First-principles data

Crystal  Space group  System  experimental value  Theory  Remark  Result
ScInNb2S8  P2  -  -  MACE-MPA-0+D3(BJ) (machine-learned potential)  -  bulk modulus B_0 72 GPa
Bi2O2Te  I4/mmm  -0.8% biaxial strain in the (110) plane  -  PBEsol  -  calculated band gap 0.00 eV
L12 trinickel aluminide  -  [001] axis strained uniaxially by +2%  -  PET-OMat-S (machine-learned potential)  without LO-TO splitting  highest optical phonon frequency at Γ 331 cm-1
Mg3Zn2O5  I4/mmm  +5.4% shear strain between [001] and [100]  -  HSE06+BSE  -  refractive index n at 589 nm with electron-hole interaction 1.928
NbVB₂  Pmc2₁  -  -  r2SCAN  -  e-ph coupling constant 0.189; average distance an electron travels between collisions at room temperature 13.66 nm
gallium nitride (GaN)  -  (10-10) biaxial strain, ε = +1%  unstrained GaN (wurtzite, P63mc): band gap = 3.4 eV (optical)  r2SCAN  -  calculated lowest direct bandgap 2.177 eV
Cs₃RbSe₂  P-4m2  -  -  WC  -  CBM effective mass 0.41 m_e
ZrPtGe  P-6m2  -  -  r2SCAN  -  density 11.52 g cm⁻³; mean NN distance 2.667 Å; a 4.360 Å; unit cell dimension c 3.144 Å; closest interatomic contact involving platinum 2.517 Å
iron diboride (FeB₂)  Pnma  at 15 gigapascals  -  HSE06  -  calculated lowest direct bandgap 1.470 eV
Hf₃Al₅B  R32  -  -  PET-OMat-S (machine-learned potential)  doubtful: the cell and its end members may not have kept one structure  E_mix (ref. HfB₂ and HfAl₂, both P6/mmm) 242.4 meV atom⁻¹
Ba₂LaBiO₆  C2/m  -  -  PBEsol+D3  -  enthalpy of formation -2.63 eV/atom
NbZr₃Ga₂  Fmm2  -  -  PBEsol  -  bulk modulus B_0 130 GPa
Hg2Cd3S4Se  R3m  +3% biaxial strain in the (0001) plane, other dimensions held  -  r2SCAN  without LO-TO splitting  highest optical phonon frequency at Γ 270 cm-1
Ti6InPb  Pm-3  -  -  PET-OMAD-S (machine-learned potential)  -  bulk modulus B_0 107 GPa
RhPd₅  P4/mmm  (100) biaxial strain, ε = -3%  -  HSE06  -  calculated band gap 0.00 eV
InZn₂  I4/mmm  -  -  AM05  doubtful  mean Fermi velocity ⟨v_F⟩ 15.32 10⁵ m/s